We ran Boltzmann equation in r2SCAN on Ca4PdO6 (space group R-3c) and found that its coherence fraction κC/(κP + κC) at 300 K from r2SCAN BTE calculations is 13.91 %, its lattice thermal conductivity anisotropy κ_max/κ_min at 300 K (r2SCAN) is 1.58, its lattice thermal conductivity along the least conductive direction at 300 K (r2SCAN) is 3.45 W m⁻¹ K⁻¹, its mode-averaged phonon linewidth normalized by frequency at 300 K with the r2SCAN meta-GGA is 2.1 % and its κl,avg (300 K, phonon BTE, r2SCAN) is 4.11 W m⁻¹ K⁻¹. When CeSr3S7 (space group Imm2) is calculated with Boltzmann equation in r2SCAN+rVV10, the coherence fraction κC/(κP + κC) at 300 K from r2SCAN BTE calculations is 5.74 %, the ratio of κL in the most conductive direction to that in the least conductive at 300 K (Boltzmann transport, r²SCAN) is 1.36, the smallest principal value of the lattice thermal conductivity tensor at 300 K from the Boltzmann transport equation with r²SCAN is 2.31 W m⁻¹ K⁻¹, the average phonon linewidth-to-frequency ratio at 300 K from the Boltzmann transport equation with r2SCAN is 1.94 % and the κl,avg (300 K, phonon BTE, r2SCAN) is 2.74 W m⁻¹ K⁻¹. When the (110) surface plane of ZnK2Si2O6 (space group C2221) is calculated with r²SCAN, the E_surf is 0.7 J/m^2. When Bi4PbTe7 (space group P-3m1) is calculated with HSE, the calculated Eg (direct) is 0.74 eV. As measured, it has a band gap of 0.2 eV. We ran r2SCAN+rVV10 on Ba3AlP3 (space group Cmce) and found that its formation energy from the elements is -1.3 eV/atom. We ran r²SCAN on Ni6Sc2C (space group P4/mmm) and found that its calculated Eg is 0.0 eV. We ran r²SCAN on SnTaO3 (space group C2) and found that its volume is 17 Å^3/atom. Experiment gives SnTaO3 (Pm-3m) a volume of 11.68 Å³/atom (diffraction). When gadolinium orthoborate (GdBO3) (space group C2/c) is calculated with r²SCAN, the volume is 11 Å^3/atom. Experiment gives it a volume of 11.34 Å³/atom (293 K, diffraction). When the (0001) surface plane of HgNbZrC (space group P-3m1) is calculated with r²SCAN, the E_surf is 1.6 J/m^2. When wolframite-type manganese(II) molybdate is calculated with r2SCAN+U+rVV10 (remark: without LO-TO splitting), the highest-frequency Γ mode without LO–TO splitting is 829 cm⁻¹. Experimentally, MnMoO4 (C2/m) has a highest zone-centre phonon of 944 cm⁻¹ (powder, Raman spectroscopy). We ran r2SCAN+rVV10 on chalcostibite copper antimony disulphide and found that its calculated Kane energy at the minimum direct band gap is 0.14 eV. When CeCa2O4 (space group Pbam) is calculated with r²SCAN, the elastic shear modulus is 55 GPa and the Young's modulus is 143 GPa.